Simulation summary

GGA-PBEsol gives monoclinic VPd in P2/m a volume of 13.6 Å³/atom.

HSE06+D3(BJ) predicts that sudovikovite (platinum diselenide) (remark: doubtful: it relaxed to a cell whose proportions differ from the given one's by over 8%) has a volume of 19.1 Å³/atom. As measured, it has a volume of 20.18 Å³/atom (diffraction).

GGA-PBEsol gives CoCu5 in Cmmm a volume of 11.2 Å³/atom.

r²SCAN gives Al6P4AsSb in P3m1 a volume of 22.3 Å³/atom.

PET-MAD-S 1.6 (machine-learned potential) predicts that tetragonal NbVC in I-42d has a volume of 12.7 Å³/atom.

r²SCAN predicts that triclinic ordered Mg0.2Cd0.2Hg0.6O in P1 has a volume of 15.9 Å³/atom.

GGA-PBEsol predicts that monoclinic Cu2HgGeTe2SSe in Cm (+2.4% strain applied along the [001] axis) has a volume of 24.6 Å³/atom.

r²SCAN gives cubic ZnIr2Te4 in Fd-3m a volume of 25.4 Å³/atom.

vdW-DF-cx gives rhombohedral lanthanum aluminate in R-3c a volume of 10.9 Å³/atom. Experimentally, it has a volume of 11.05 Å³/atom (diffraction).

SCAN gives cubic ordered Ta0.5Nb0.5Al2 in F-43m a volume of 15.6 Å³/atom.

r²SCAN predicts that hexagonal CrNiP in P-62m has a volume of 11.9 Å³/atom.

HSE predicts that tetragonal CaRh2TlSi in I4mm (pressurized to 5 GPa) has a volume of 18.5 Å³/atom.